1. SnGe3Se4 (C2/m), (001) biaxial strain, ε = +1%: PET-OMat-S (machine-learned potential) volume 24.4 Å³/atom
2. 4H-Ag (P63/mmc), +1.2% biaxial strain in the (0001) plane: DFT-PBEsol volume 16.9 Å³/atom; vs experimental value: unstrained Ag (P63/mmc): volume 18.04 Å³/atom (diffraction)
3. BiF3 (bismuth(III) fluoride) (Pnma): SevenNet-0+D3(BJ) (machine-learned potential) volume 13.4 Å³/atom; vs experimental value: BiF3 (Fm-3m): volume 12.10 Å³/atom (295 K, diffraction)
4. Li2TaSbO6 (P4/m): SevenNet-l3i5 (machine-learned potential) volume 11.5 Å³/atom
5. InGaAl2O6 (R3), (0001) biaxial strain, ε = -3.6%: MACE-MPA-0 (machine-learned potential) volume 9.5 Å³/atom
6. InGaAlP3 (Cm): DFT-PBEsol volume 21.8 Å³/atom
7. CuCoNi (I4mm): EAM (force field) volume 11.3 Å³/atom
8. Cd2HgS2Se (Cm): DFT (r2SCAN) volume 26.7 Å³/atom